DFT results

[DFT (PBEsol)] Ag2MgBa (R-3m): volume = 27 Å³ per atom
[DFT (PBEsol)] TiLiNO (P-6m2): volume = 10 Å³ per atom
[MACE-MPA-0 (machine-learned potential)] RbScZnBr6 (P312): shear modulus (Hill average) = 5.38 GPa, Young's modulus (Hill average) = 14.18 GPa, elastic constant C11 = 29.59 GPa, elastic constant C12 = 13.36 GPa, elastic constant C13 = 7.73 GPa, elastic constant C33 = 12.72 GPa
[DFT (r2SCAN)] VFeInBr6 (P312) (remark: not the ground state): volume = 30 Å³ per atom
[DFT (PBEsol)] TaAlPb2O6 (Fm-3m): elastic constant C44 = 110.4 GPa, Poisson's ratio (Hill average) = 0.279, longitudinal speed of sound in a polycrystal = 5.648 km/s, transverse speed of sound in a polycrystal = 3.128 km/s, elastic Debye temperature = 453.2 K
[SevenNet-0 (machine-learned potential)] PdLiRbF6 (P312) (remark: without LO-TO splitting): highest zone-center phonon = 584 cm⁻¹
[PET-OMat-S (machine-learned potential)] Ga8AsN7 (P3m1): mean lattice thermal conductivity at 300 K = 38.60 W/(m K), lattice thermal conductivity across the c axis at 300 K = 37.44 W/(m K), lattice thermal conductivity along the c axis at 300 K = 40.92 W/(m K), mean lattice thermal conductivity at 300 K with a single isotope of each element = 40.85 W/(m K)
[GAM] CoMnZrGe (F-43m): volume = 14 Å³ per atom
[rev-vdW-DF2] SrSn4Se5 (Immm), -2% uniaxial strain along [010]: computed band gap = 0.2 eV
[hybrid DFT (HSE06)] PdPtCo2 (P4/mmm) (remark: doubtful: the cell isn't fully relaxed): lowest optical phonon at the zone centre (negative if imaginary) = 110.1 cm⁻¹
[PET-OMat-S (machine-learned potential)] Cr3Rb3Te5S (Cm): formation energy = -0.6 eV per atom
[HISS] In3BP4 (R3m): computed smallest direct gap = 0.759 eV
[DFT (LDA)] SnIn2MgAs4 (I-42m) (remark: without LO-TO splitting): highest zone-center phonon = 300 cm⁻¹
[DFT (r2SCAN)] lutetium oxide (P-3m1), at p = 8 GPa: volume = 12 Å³ per atom; vs measured: Lu2O3 (I213) at ambient pressure: volume 13.94 Å³/atom (diffraction)
[SevenNet-0 (machine-learned potential)] Cu4InEr (F-43m): volume = 16 Å³ per atom
[r2SCAN+SOC] CuKC2 (P4/mmm): volume = 22 Å³ per atom; vs measured: CuKC2 (P42/mmc): volume 22.92 Å³/atom (diffraction)
[DFT (LDA)] CaTiF6 (Fm-3m): formation energy = -3.8 eV per atom
[DFT (PBEsol)] CsK2AsO4 (I-42m): shear modulus (Hill average) = 10.02 GPa, Young's modulus (Hill average) = 27.39 GPa, elastic constant C11 = 70.58 GPa, elastic constant C12 = 17.62 GPa, elastic constant C13 = 26.81 GPa
[DFT (PBEsol)] Tl4CdP4S (R3m), at p = 0.5 GPa (remark: without LO-TO splitting): highest zone-center phonon = 309 cm⁻¹
[DFT (r2SCAN)] Mo2Ru3Nb4 (P-3m1): resistivity from phonons at 300 K (in the basal plane) = 64.05 μΩ cm, resistivity from phonons at 300 K (along c) = 39.00 μΩ cm, electron-phonon coupling constant λ = 0.995, electrons' mean free path at 300 K = 2.352 nm
[DFT (PBEsol)] ordered CdGe0.5Si0.5As2 (I-4): shear modulus (Hill average) = 30.53 GPa, Young's modulus (Hill average) = 78.94 GPa, elastic constant C11 = 94.24 GPa, elastic constant C12 = 48.72 GPa, elastic constant C13 = 50.89 GPa
[DFT (r2SCAN)] PtRhCo8 (P4/m): density of states within about 0.4 eV of the Fermi level = 0.856 states/eV per atom, spin polarisation near the Fermi level = -68.32 %, highest zone-centre vibration of the computed cell = 245.8 cm⁻¹, largest spin moment on one atom = 2.028 μB, energy of mixing from Co4Pt and Co4Rh in the I4/m structure = 1.608 meV/atom
[r2SCAN+rVV10] HfCo2Si2 (Fmmm): volume = 13 Å³ per atom
[PBEsol+SOC] ordered EuRh2As0.5P1.5 (Amm2): largest spin moment on one atom = 6.376 μB, largest orbital moment on one atom, in size = 0.421 μB
[DFT (r2SCAN)] Cd2ZnSe3 (I-4m2): volume = 27 Å³ per atom
[rVV10] ordered GeS0.5Te1.5 (Cm): lowest optical phonon at the zone centre (negative if imaginary) = 45.09 cm⁻¹
[PBEsol on HSE06 bands + SOC] AlBN2 (Pc), +1.5% uniaxial strain along [001]: electron mobility at 300 K (mean over directions) = 226.7 cm²/(V s), electron mobility at 300 K (along the stress) = 299.9 cm²/(V s), electron mobility at 300 K (across the stress, on average) = 190.1 cm²/(V s)
[DFT (PBEsol)] CoNiAl5 (Cm): lowest optical phonon at the zone centre (negative if imaginary) = 102.0 cm⁻¹
[r2SCAN+D3(BJ)] HfSrSi2O7 (Cmcm): lowest optical phonon at the zone centre (negative if imaginary) = 63.84 cm⁻¹, mean electronic relative permittivity = 3.018, long-wavelength refractive index (mean over directions) = 1.737
[OFR2] RuMn2Cr (Fm-3m) (remark: doubtful): volume = 13 Å³ per atom
[optB88-vdW] Al5RhTi2 (Cmmm): density of states within about 0.2 eV of the Fermi level = 0.600 states/eV per atom
[r2SCAN+D3(BJ)] ZrSn2S3Se3 (P3m1), at p = 2 GPa: volume = 23 Å³ per atom